Simulation summary

B3LYP gives α-tungsten silicide a volume of 14 Å³ per atom. In the lab, WSi2 (I4/mmm) shows a volume of 13.48 Å³/atom (diffraction).